First-principles data

| Formula | Symmetry | System | Method | Mean atomic volume [Å3/atom] | experiment |
|---|---|---|---|---|---|
| cadmium mercury selenide (CdHg4Se5) | I-4, #82 | - | Stillinger-Weber (force field) | 28.1 | - |
| V3In | P4/mmm | - | MACE-MPA-0 (machine-learned potential) | 15.4 | - |
| CaGa4O7 | C2/c | - | r²SCAN | 13.7 | volume = 13.36 Å³/atom (diffraction) |
| Ta-W compound Ta6W | C2/m, #12 | (010) plane strained biaxially by +1.5% | GGA-PBEsol | 17.6 | - |
| Au-Al-Zn compound Au2Al3Zn | Pn-3m, #224 | - | optB88-vdW | 18.6 | - |
| gallium aluminum phosphide (Ga2AlP3) | Cm, #8 | (010) plane strained biaxially by -1% | GGA-PBEsol | 19.9 | - |
| Zr3CN2 | P-6m2 | - | r²SCAN | 12.4 | - |
| gallium aluminum nitride (Ga2AlN3) | P3m1, #156 | (0001) plane strained biaxially by -1% | GGA-PBEsol | 10.9 | - |
| strontium aluminum niobate | P4/mmm, #123 | P4/mmm ordered phase, 33% dissimilar pairs | HSE06 | 12.0 | - |
| Sc-Ni compound ScNi5 | P6/mmm, #191 | - | CHGNet 0.3.0 (machine-learned potential) | 12.8 | volume = 12.34 Å³/atom (diffraction) |
| potassium sodium chloride (KNa2Cl3) | P-3m1, #164 | - | GGA-PBEsol | 24.5 | - |
| K2PdS2 | Immm | - | OFR2 | 23.5 | - |
| NbWS2Se2 | P-3m1, #164 | - | LDA | 19.0 | - |
| barium lanthanum tantalum oxide (Ba2LaTaO6) | R-3, #148 | 6 GPa | rSCAN | 15.5 | - |
| H2CdF4 | C2/m, #12 | 2.5 GPa | PET-OMAD-S (machine-learned potential) | 10.1 | - |
| W3TaS2Se4Te2 | P3m1, #156 | P3m1 ordered phase, 0% dissimilar pairs | rev-vdW-DF2 | 21.3 | - |